Crystal & Symmetry & Case & Theory & Result & experiment \\
\hline
PaIr3 & Pm-3m & - & DFT (PBEsol) & resistivity at 300 K of a square wire 8 nm wide 17.5 μΩ cm & - \\
sodium aluminum molybdate & C2/c, No. 15 & - & DFT (r2SCAN) & volume 14.0 Å³/atom & volume 14.07 Å³/atom (diffraction) \\
BiAlB2S6 & P1 & - & hybrid DFT (HSE06) & calculated least direct gap 2.86 eV; calculated band gap with spin-orbit coupling 2.37 eV & - \\
HfSb2O6 & P3, No. 143 & - & r²SCAN+D4 & density 7.05 g/cm³ & - \\
Li2AlBS4 & I-4, No. 82 & - & hybrid DFT (HSE06) & calculated band gap 4.07 eV & - \\
indium(III) fluoride & R-3c, No. 167 & - & r²SCAN+rVV10 & volume 14.0 Å³/atom & volume 15.19 Å³/atom (diffraction) \\
MgGaCl3 & R-3, No. 148 & - & hybrid DFT (HSE06) & calculated least direct gap 4.51 eV & - \\
LiI·H2O & Pmma, No. 51 & - & r²SCAN+D4 & density 3.30 g/cm³ & LiI(H2O) (phase not stated): density 3.13 g/cm³ \\
CuCl & Fm-3m & - & DFT (r2SCAN) & static dielectric constant 74.1 & CuCl (zincblende, F-43m): static permittivity 7.7 (clamped) \\
Li2PtGe & F-43m, No. 216 & - & DFT (PBEsol) & phonon-limited resistivity at 300 K along the best direction 11.66 μΩ cm; ratio of the highest to the lowest resistivity by direction 1.00; phonon-limited resistivity at 77 K by Ziman's formula 2.16 μΩ cm; rise of the phonon-limited resistivity with temperature at 300 K 0.36 % per K; Drude lifetime of the electrons at 300 K 7.7 fs; plasma energy in PBEsol 7.37 eV & - \\
KAg2Sb & Cmcm, No. 63 & - & DFT (PBEsol) & volume 26.2 Å³/atom & - \\
caesium calcium iodide & I4/mcm, No. 140 & - & r²SCAN+rVV10 & hole mass in the heaviest direction 2.76 mₑ; holes' distance to the next band at their edge 0.38 eV; electrons' least distance to the next band, among the states near their edge 0.00 eV; holes' least distance to the next band, among the states near their edge 0.00 eV; distance from the electrons' edge to the other spin's 0.00 eV; distance from the holes' edge to the other spin's 0.00 eV & - \\
AgNb3S6 & P-62m & - & vdW-DF3-opt2 & net magnetic moment 0.00 μB/atom & - \\
Cd3PI3 & Pm, No. 6 & - & r²SCAN+rVV10 & largest Brillouin figure n⁷p²/ρv 1070.9 10⁻⁹ m² s/kg; change of the mean refractive index with pressure 30.25 10⁻³ per GPa; largest stress-optic coefficient 49.9 per TPa; largest acousto-optic figure of merit for longitudinal sound 58.41 10⁻¹⁵ s³/kg & - \\
La2Ge2I & P63/mmc, No. 194 & - & r²SCAN+rVV10 & volume 28.7 Å³/atom & - \\
titanium oxydifluoride & P4mm, No. 99 & - & hybrid DFT (HSE06) & calculated least direct gap 4.93 eV & - \\
gallium trifluoride & R-3c, No. 167 & - & DFT (r2SCAN) & electronic permittivity 2.23; lowest optical vibration at Γ 146 cm⁻¹; highest vibration at Γ, with the longitudinal shift 666 cm⁻¹ & - \\
CsSb4F13 & C2, No. 5 & - & hybrid DFT (HSE06) & calculated least direct gap 6.32 eV & - \\
Ba4TiSn3O12 & Im-3m, No. 229 & - & hybrid DFT (HSE06) & formation energy -2.50 eV/atom & - \\
ZnInSbTe & Pmn21, No. 31 & - & r²SCAN+rVV10 with independent particles and HSE06's gap & electronic permittivity by independent particles 10.15; spread of the onset of absorption between polarisations 0.27 eV; limiting solar efficiency of a film 100 nm thick 16.6 %; absorption coefficient at 589 nm 6.46 per μm & - \\
barium lutetium tantalate & Fm-3m, No. 225 & - & r²SCAN, of the electrons alone, at long wavelengths & refractive index 2.080; birefringence 0.000 & - \\
AuBrCl2 & C2/m, No. 12 & - & hybrid DFT (HSE06) & calculated least direct gap 2.04 eV & - \\
ErSc3O6 & P-1 & no spin & DFT (r2SCAN) & formation energy -3.88 eV/atom & - \\
mercury(II) tungstate & C2/c, No. 15 & - & r²SCAN+D4 & static dielectric constant 12.3 & - \\